## Sr₅Si₃ in #140, biaxially strained by +1.5% in the (001) plane
PET-OMat-S (machine-learned potential) results
average volume per atom: 33.2 Å³/atom
lab value: unstrained Sr5Si3 (I4/mcm): volume 32.17 Å³/atom (298 K, diffraction)

## Hf3NbO8 in P-4m2
GGA-PBEsol results
average volume per atom: 10.7 Å³/atom

## orthorhombic InS in Pnnm, started as Pnnm
GGA-PBEsol results
average volume per atom: 22.9 Å³/atom
lab value: volume 23.29 Å³/atom (diffraction)

## MnFeNi₂ in #47, biaxially strained by +2.4% in the (001) plane
SevenNet-0 (machine-learned potential) results
remark: not the ground state
average volume per atom: 11.7 Å³/atom

## ScLuAl₂O₆ in #123
SevenNet-0 (machine-learned potential) results
average volume per atom: 9.9 Å³/atom

## ordered Ga₀.₅In₀.₅As₀.₅Sb₀.₅ in #12
GGA-PBEsol results
average volume per atom: 22.5 Å³/atom

## wurtzite AlSb in #186
PBE+D3(BJ) results
average volume per atom: 29.2 Å³/atom
lab value: AlSb (F-43m): volume 28.86 Å³/atom (diffraction)

## GeHf₅N₈ in #6
PET-MAD-S 1.6 (machine-learned potential) results
average volume per atom: 15.2 Å³/atom

## Ge₇Si₅ in #156, biaxially strained by -3% in the (101̄0) plane
GFN1-xTB (tight binding) results
average volume per atom: 22.5 Å³/atom

## ordered In₀.₅Al₀.₅P in #216
GFN1-xTB (tight binding) results
average volume per atom: 23.8 Å³/atom

## Al₃B₃N₄P₂ in #156
rev-vdW-DF2 results
average volume per atom: 13.3 Å³/atom

## FeCoNi in #25
GGA-PBEsol results
average volume per atom: 10.7 Å³/atom

## CsCl-type TaRu
LDA results
average volume per atom: 15.1 Å³/atom
lab value: volume 16.19 Å³/atom (diffraction)

## ordered Sn₀.₂₅Si₀.₇₅ in #156, biaxially strained by -1.6% in the (0001) plane
PET-OMAD-S (machine-learned potential) results
average volume per atom: 22.7 Å³/atom

## ordered Ga₀.₅Al₀.₅N in #156
LDA results
average volume per atom: 10.7 Å³/atom

## CrNbO₄ in #65
GGA-PBE results
average volume per atom: 11.0 Å³/atom